We ran HISS+SOC on Mg2Pb3S3Se2 (R3m) and found that its computed smallest direct gap is 1.151 eV and its hole mass (harmonic mean over directions) is 0.217 m_e.
When Ga2AlNP2 (I-4m2, #119) is calculated with HSE06 hybrid DFT, the computed smallest direct gap is 1.450 eV.
When K2SrZn2S4 (010) (C2/m, #12) (d_slab = 6.0 Å) is calculated with r2SCAN meta-GGA, the computed smallest direct gap is 2.288 eV.
Experiment gives bulk Ca3N2 (α, anti-bixbyite, Ia-3) a band gap of 1.55 eV. When Ca3N2 (11-20) (P-3m1, #164) (d_slab = 9.6 Å) is calculated with HSE06 hybrid DFT, the computed smallest direct gap is 1.308 eV.
We ran HISS on a sheet of Mo2SSe2Te (Cm) (1 layer) and found that its computed smallest direct gap is 1.971 eV and its hole mass (harmonic mean over directions) is 0.582 m_e.
We ran HSE06 hybrid DFT on Fr2NaInF6 (110) (Fm-3m, #225) (d_slab = 9.5 Å) and found that its computed smallest direct gap is 6.773 eV.
When a slab cut parallel to the (100) plane of TlInSe (thickness ≈ 11 Å, indices referred to the ordered cell, K substituted for the outermost Tl) is calculated with vdW-DF2, the computed smallest direct gap is 0.517 eV.
In the lab, Cd0.5Zn0.5S0.5Se0.5 (wurtzite, P63mc) shows a band gap of 2.43 eV (film, 300 K, optical transmission). When CdZnSSe (010) (Pm, #6) (d_slab = 10.1 Å) is calculated with DFT (PBEsol), the computed smallest direct gap is 1.746 eV.
Measurements on bulk Ag2GeS3 (Cmc21) find a smallest direct gap of 2.13 eV (powder, UV-vis diffuse reflectance). When Ag2GeS3 (010) (Cc, #9) (d_slab = 12.1 Å) is calculated with r2SCAN meta-GGA, the computed smallest direct gap is 1.375 eV.
We ran HSE06 hybrid DFT on Cd4SnS4Se (R3m, #160) (remark: doubtful) and found that its computed smallest direct gap is 1.607 eV.
When SrSeO3 (100) (Pnma, #62) (d_slab = 6.2 Å) is calculated with r2SCAN+D3(BJ)-ATM, the computed smallest direct gap is 4.994 eV.
When Rb2LiIrH6 (11-20) (P-3m1, #164) (d_slab = 5.9 Å) is calculated with HSE06 hybrid DFT, the computed smallest direct gap is 3.387 eV.